Calculated properties

Q: What does GGA-PBE give for fluorite-type LuH2 (Fm-3m, cubic)?
A: The atomic volume is 10.5 A^3/atom.
Experimentally, it has a volume of 10.62 Å³/atom (diffraction).

Task: estimate the GGA-PBEsol result for B2 CuSc (using the ScPt cell parameters) (remark: doubtful).
Answer: average Fermi velocity 4.842 10⁵ m/s

Task: estimate the GGA-PBEsol result for GaAuPAs (P3m1, trigonal) (using the InGaPAs cell parameters).
Answer: average DOS within approximately ±0.2 eV of the Fermi level 0.801 states/eV per atom and average Fermi velocity 3.942 10⁵ m/s

Q: What does r²SCAN+rVV10 give for InGa2AlP4 (P-42m) (remark: doubtful: it includes the strain energy of another functional's geometry)?
A: The E_form is -0.50 eV per atom.